Computed values

NpB2 [P6/mmm] by DFT (PBEsol) → bulk modulus K 200 GPa
orthorhombic PSF3 [Pmn21], at p = 2 GPa by rev-vdW-DF2 → directionally averaged hole effective mass (harmonic mean) 1.722 m_e
monoclinic Gd2BaSe3 [C2/m], (100)-plane biaxial strain: +1.6%, cell clamped out of plane by MACE-MPA-0 (machine-learned potential) → energy difference ΔE with respect to the unstrained lattice 5.899 meV per atom, average in-plane stress (tensile positive) 2.011 GPa
rhombohedral WMn3O6 [R-3], uniaxial strain ∥ [11-20]: -1.5%, transverse dimensions constant by DFT (r2SCAN) (remark: not the ground state) → maximum local spin moment 4.484 Bohr magnetons, energy difference ΔE with respect to the unstrained lattice 2.202 meV per atom, axial stress under uniaxial loading (tensile positive) -3.588 GPa; vs observed: unstrained WMn3O6 (Ni3TeO6-type, R3): ordered moment 4.4 μB (for Mn, 5 K, neutron powder diffraction)